DFT results

AlTiBi$_{2}$O$_{6}$ (#225) / DFT-LDA (remark: doubtful) / density of electronic states g(E) within roughly 0.2 eV on either side of the Fermi level: 0.309 states/eV per atom
CrMo$_{2}$Zr (#10) / rSCAN / density of electronic states g(E) within roughly 0.2 eV on either side of the Fermi level: 0.788 states/eV per atom / Fermi velocity averaged over the Fermi surface: 4.750 10⁵ m/s
Al$_{2}$CuRu (#67), uniaxial strain ε = +1.2% along [100] / vdW-DF-C09 / density of electronic states g(E) within roughly 0.2 eV on either side of the Fermi level: 0.501 states/eV per atom / strain energy: 1.998 meV atom⁻¹ / tension-positive uniaxial stress: 3.534 GPa
AlCoAg$_{2}$ (#123) / WC (remark: doubtful) / density of electronic states g(E) within roughly 0.2 eV on either side of the Fermi level: 0.572 states/eV per atom
ordered PdGe$_{0.5}$Si$_{0.5}$ (#4) / PBE+rVV10L / density of electronic states g(E) within roughly 0.2 eV on either side of the Fermi level: 0.295 states/eV per atom
Al$_{5}$Cu$_{2}$Ni$_{3}$ (#123) / WC (remark: doubtful: the k-mesh, or the interpolation on it, may be too coarse) / density of electronic states g(E) within roughly 0.2 eV on either side of the Fermi level: 0.274 states/eV per atom
Hg2PI (R3m), +1.2% uniaxial strain along [11-20] / PBE+D3(BJ) (remark: doubtful) / density of electronic states g(E) within roughly 0.2 eV on either side of the Fermi level: 0.049 states/eV per atom
Heusler MnNi2Ge (Fm-3m) / GGA-PBEsol / density of electronic states g(E) within roughly 0.2 eV on either side of the Fermi level: 0.676 states/eV per atom / Fermi velocity averaged over the Fermi surface: 3.986 10⁵ m/s / spin polarization near the Fermi level: -25.76 % / C$_{11}$: 186.3 GPa / C$_{12}$: 186.1 GPa / C$_{44}$: 90.13 GPa
TaZrSi$_{2}$ (#47) / DFT-LDA / density of electronic states g(E) within roughly 0.2 eV on either side of the Fermi level: 0.541 states/eV per atom / Fermi velocity averaged over the Fermi surface: 5.639 10⁵ m/s
ordered CdSe$_{0.75}$Te$_{0.25}$ (#166) / TPSS / density of electronic states g(E) within roughly 0.2 eV on either side of the Fermi level: 0.173 states/eV per atom
FeCoB2 (Pmc21), -2.4% biaxial strain in the (001) plane / vdW-DF-C09 / density of electronic states g(E) within roughly 0.2 eV on either side of the Fermi level: 0.552 states/eV per atom / spin polarization near the Fermi level: -58.03 % / largest local spin magnetic moment μ$_{spin}$: 1.023 μB
ordered Si$_{1.5}$Ge$_{0.5}$C (#44) / GGA-PBEsol / density of electronic states g(E) within roughly 0.2 eV on either side of the Fermi level: 0.136 states/eV per atom
NbTiN2 (P-6m2), on the lattice of HfTiN2 / GGA-PBEsol / density of electronic states g(E) within roughly 0.2 eV on either side of the Fermi level: 0.536 states/eV per atom / Fermi velocity averaged over the Fermi surface: 3.631 10⁵ m/s / direction-averaged Drude plasma frequency: 4.585 eV / bare in-plane plasma frequency ω$_{p}$,ab: 3.512 eV / intraband plasma frequency ω$_{p}$ (E ∥ c): 6.197 eV / direction-averaged resistivity scaling figure of merit (ρ$_{0λ}$): 9.177 10⁻¹⁶ Ω m²; vs experiment: Ti0.5Nb0.5N (alloy, Fm-3m): plasma energy 8.67 eV (film, ellipsometry), plasma energy 8.57 eV (film, ellipsometry)
zinc oxide (#129) / PBEsol+D3(BJ) (remark: doubtful) / density of electronic states g(E) within roughly 0.2 eV on either side of the Fermi level: 0.058 states/eV per atom
MnCo$_{2}$Fe$_{3}$ (#164) / r²SCAN / density of electronic states g(E) within roughly 0.2 eV on either side of the Fermi level: 0.582 states/eV per atom / spin polarization near the Fermi level: -32.58 % / largest local spin magnetic moment μ$_{spin}$: 2.775 μB
ordered Zr$_{0.25}$Ti$_{0.75}$Si$_{0.5}$Ge$_{0.5}$ (#6) / GGA-PBEsol / density of electronic states g(E) within roughly 0.2 eV on either side of the Fermi level: 0.369 states/eV per atom
VSnSeTe$_{3}$ (#156) / rev-vdW-DF2 / density of electronic states g(E) within roughly 0.2 eV on either side of the Fermi level: 0.503 states/eV per atom / spin polarization near the Fermi level: -7.68 % / largest local spin magnetic moment μ$_{spin}$: 0.993 μB
TaCrS$_{4}$ (#187), biaxial ε$_{∥}$ = +1.5%, (0001) plane / DFT-LDA / density of electronic states g(E) within roughly 0.2 eV on either side of the Fermi level: 0.475 states/eV per atom
CoNi3Si4 (Pm) / rSCAN / density of electronic states g(E) within roughly 0.2 eV on either side of the Fermi level: 0.256 states/eV per atom
Mo$_{3}$LiS$_{6}$ (#164), at a pressure of 1.5 GPa / GGA-PBEsol / density of electronic states g(E) within roughly 0.2 eV on either side of the Fermi level: 0.543 states/eV per atom
lithium indium oxide (#123) / DFT-LDA / density of electronic states g(E) within roughly 0.2 eV on either side of the Fermi level: 0.096 states/eV per atom
Al$_{2}$LaCsGe$_{2}$ (#25) / r²SCAN / density of electronic states g(E) within roughly 0.2 eV on either side of the Fermi level: 0.497 states/eV per atom
Heusler SnMnNi$_{2}$ (#225) / GGA-PBE / density of electronic states g(E) within roughly 0.2 eV on either side of the Fermi level: 0.658 states/eV per atom / Fermi velocity averaged over the Fermi surface: 4.419 10⁵ m/s / spin polarization near the Fermi level: -27.88 % / largest local spin magnetic moment μ$_{spin}$: 3.469 μB
rock-salt LaS (Fm-3m), at 1.5 GPa / rSCAN / density of electronic states g(E) within roughly 0.2 eV on either side of the Fermi level: 0.456 states/eV per atom / Fermi velocity averaged over the Fermi surface: 8.735 10⁵ m/s
Heusler LiAg2In (Fm-3m) / GGA-PBE / density of electronic states g(E) within roughly 0.2 eV on either side of the Fermi level: 0.288 states/eV per atom / Fermi velocity averaged over the Fermi surface: 12.25 10⁵ m/s
BAlNSb (#26) / RPBE / density of electronic states g(E) within roughly 0.2 eV on either side of the Fermi level: 0.114 states/eV per atom
MoTiSe$_{4}$ (#187), uniaxial strain ε = +2% along [0001] / PBE+D3(BJ) (remark: doubtful) / density of electronic states g(E) within roughly 0.2 eV on either side of the Fermi level: 0.216 states/eV per atom
VTiTa$_{2}$C$_{4}$ (#12) / PW91 / density of electronic states g(E) within roughly 0.2 eV on either side of the Fermi level: 0.416 states/eV per atom
VTaC (#156) / GGA-PBEsol / density of electronic states g(E) within roughly 0.2 eV on either side of the Fermi level: 0.391 states/eV per atom / Fermi velocity averaged over the Fermi surface: 2.572 10⁵ m/s
Zn$_{3}$BN$_{3}$ (#123) / r²SCAN / density of electronic states g(E) within roughly 0.2 eV on either side of the Fermi level: 0.047 states/eV per atom
Ag5In4Sn (Cm), +2% biaxial strain in the (010) plane, other dimensions held / GGA-PBEsol / density of electronic states g(E) within roughly 0.2 eV on either side of the Fermi level: 0.343 states/eV per atom / mean in-plane stress (negative in compression): 2.664 GPa
Ti2PtPdSi4 (Pm), -3.6% biaxial strain in the (100) plane / rVV10 / density of electronic states g(E) within roughly 0.2 eV on either side of the Fermi level: 0.572 states/eV per atom / strain energy: 12.06 meV atom⁻¹ / mean in-plane stress (negative in compression): -3.121 GPa